With HSEsol, we obtain for monoclinic InCu7O4 (space group P2/m) a calculated lowest direct bandgap of 1.638 eV.

Calculations on rhombohedral HfNb2TiC4 (space group R3m) with DFT (PBEsol) yield a mean density of states in a window of roughly ±0.2 eV centred on EF of 0.305 states/eV per atom.

Calculations on rhombohedral Ru4GeSi3 (space group R3) ((0001) in-plane biaxial strain of +2%) with PET-OMAD-S (machine-learned potential) yield a strain energy of 12.09 meV/atom and a mean in-plane stress σ∥ (positive = tensile) of 7.177 GPa.

With rev-vdW-DF2, we obtain for In3Ga5Se6S2 (space group P3m1) (+2% biaxial strain in the (0001) plane) (remark: doubtful: the gap is so narrow that the bands may be inverted) a direction-averaged hole mass mh (harmonic mean) of 0.103 mₑ.

With DFT (PBE), we obtain for HfO2 (space group Pca21) (+1.5% biaxial strain in the (001) plane) a direction-averaged hole mass mh (harmonic mean) of 1.905 mₑ, a strain energy of 6.095 meV/atom and a mean in-plane stress σ∥ (positive = tensile) of 5.828 GPa.

Calculations on RuRh (space group P2/m) with r2SCAN meta-GGA yield a calculated bandgap of 0.00 eV.

Calculations on ZnCd5Te6 (space group P31m) (+1% biaxial strain in the (0001) plane) with WC yield a strain energy of 1.584 meV/atom and a mean in-plane stress σ∥ (positive = tensile) of 0.758 GPa.

With PET-OMat-S (machine-learned potential), we obtain for a two-dimensional structure of WMoSe3Te (uniaxially strained by -0.75% along a shortest lattice vector) a strain energy of 0.537 meV/atom and a uniaxial membrane stress (negative in compression) of -0.706 N/m.

With DFT (PBE), we obtain for R8 Ge ((0001) in-plane biaxial strain of +0.8%) an a of 10.10 Å, a c lattice constant of 5.941 Å, a calculated density of 5.520 g/cm³, a mean NN distance of 2.517 Å, a minimum distance from Ge to its nearest neighbors of 2.509 Å and a maximum distance from Ge to its first-shell neighbors of 2.567 Å. In experiments on unstrained Ge (α, Fd-3m), the density is 5.32 g/cm³.

With SCAN, we obtain for orthorhombic SrTaNb2O6 (space group Amm2) (remark: doubtful: it includes the strain energy of another functional's geometry) a formation energy from the elements of -2.47 eV per atom.

With PBEsol+D3, we obtain for chalcopyrite LiGaTe2 a volume per atom of 28.6 Å³/atom.

With r²SCAN+rVV10, we obtain for monoclinic Sn3S2Se4 (space group C2/m) (ordered, space group C2/m, 56% unlike pairs) (remark: doubtful: it includes the strain energy of another functional's geometry) a formation energy from the elements of -0.47 eV per atom.

Calculations on rhombohedral PbZnTe2 (space group R-3m) (lattice parameters set to PbCdTe2 values) with WC (remark: doubtful) yield a mean density of states in a window of roughly ±0.2 eV centred on EF of 0.170 states/eV per atom.

With PET-OMat-S (machine-learned potential), we obtain for trigonal Ga3Al3N5P (space group P3m1) a formation energy from the elements of -0.79 eV per atom.

Calculations on hexagonal Mn2SeTe (space group P-6m2) with SCAN yield a largest atomic spin magnetic moment of 4.154 Bohr magnetons.

With DFT-LDA, we obtain for trigonal VHfTaSe6 (space group P3m1) a magnetic moment of 0.09 μ_B/atom.

Calculations on trigonal Ba2HfTiSe6 (space group P-3m1) (under uniaxial strain of +2% in the [0001] direction) with DFT (PBEsol) yield a volume per atom of 26.3 Å³/atom.

With TPSS, we obtain for monoclinic AlSc2N3 (space group C2/m) (ordered, space group C2/m, 50% unlike pairs) (remark: doubtful: it includes the strain energy of another functional's geometry) a formation energy from the elements of -1.68 eV per atom.

With SevenNet-0 (machine-learned potential), we obtain for trigonal LaLuO3 (space group P3m1) ((0001) in-plane biaxial strain of -2.4%) a strain energy of 14.44 meV/atom and a mean in-plane stress σ∥ (positive = tensile) of -6.715 GPa.

With DFT-LDA, we obtain for cubic HfZr3Se8 (space group P-43m) a CBM effective mass of 0.22 mₑ.

With DFT (PBE), we obtain for tetragonal GeSiC2 (space group P-4m2) ((001)-plane biaxial strain: -2.25%, cell clamped out of plane) (remark: without LO-TO splitting) an ω_max(Γ) of 810 cm^-1.

Calculations on rhombohedral KAsF6 (space group R-3) with DFT (PBE) yield a calculated density of 2.682 g/cm³, a mean NN distance of 1.896 Å, a c lattice constant of 15.44 Å and a mean bond length between the K site and its 6 nearest neighbours of 2.737 Å.

With r2SCAN meta-GGA, we obtain for hexagonal La2Sc2Si3 (space group P-6m2) (at 1.5 gigapascals) a mean density of states in a window of roughly ±0.2 eV centred on EF of 1.224 states/eV per atom.

Calculations on rhombohedral Li2AgGe (space group R-3m) (at 6 gigapascals) with DFT (PBE) yield an a of 4.344 Å, a c lattice constant of 41.73 Å, a calculated density of 5.679 g/cm³, a mean NN distance of 2.567 Å, a minimum distance from Li to its nearest neighbors of 2.555 Å and a maximum distance from Li to its first-shell neighbors of 3.167 Å. Experimentally, Li2AgGe (R-3m) at ambient pressure has a = 4.442, c = 42.71 Å (150 K, diffraction).

Calculations on monoclinic MnZnS2 (space group Cm) ((010) in-plane biaxial strain of -1%) with DFT (PBEsol) yield an a of 6.423 Å, a b lattice parameter of 3.849 Å, a c lattice constant of 6.603 Å, a calculated density of 3.964 g/cm³, a mean NN distance of 2.296 Å and a minimum distance from Zn to its nearest neighbors of 2.305 Å.

With DFT (PBE), we obtain for tetragonal AlBN2 (space group P-4m2) ((100) in-plane biaxial strain of +1%) a c lattice constant of 4.183 Å, a calculated density of 3.280 g/cm³, a mean NN distance of 1.709 Å, a minimum distance from N to its nearest neighbors of 1.654 Å, a maximum distance from N to its first-shell neighbors of 1.865 Å and an εzz (z normal to the (100) plane) of -0.351 %.

With PBE+D3(BJ), we obtain for orthorhombic Ca2ZnF6 (space group Immm) a calculated lowest direct bandgap of 5.424 eV.

With PBE+D3(BJ), we obtain for As2S3 (space group P-1) (-0.75% uniaxial strain along [100]) a volume per atom of 23.5 Å³/atom. In experiments on unstrained As2S3 (P-1), the volume is 24.42 Å³/atom (diffraction).

Calculations on wurtzite InN (space group P63mc) (-1% biaxial strain in the (10-10) plane) with DFT (PBE) yield a c lattice constant of 5.733 Å, a calculated density of 6.723 g/cm³, a mean NN distance of 2.176 Å, a minimum distance from In to its nearest neighbors of 2.176 Å, a maximum distance from In to its first-shell neighbors of 2.183 Å and an εzz (z normal to the (10-10) plane) of 0.861 %. Measurements on unstrained InN (P63mc) find a density of 6.88 g/cm³. Measurements on unstrained InN (wurtzite, P63mc) find a = 3.54, c = 5.71 Å.

With DFT-LDA, we obtain for tetragonal Pb2NCl (space group P-4m2) a calculated bandgap of 0.00 eV.

Calculations on CdHg3Zn2Se6 (space group P3m1) with Stillinger-Weber (force field) (remark: without LO-TO splitting) yield an ω_max(Γ) of 313 cm^-1.

With vdW-DF-C09, we obtain for tetragonal V2MnFe (space group P4/mmm) a magnetic moment of 0.12 μ_B/atom.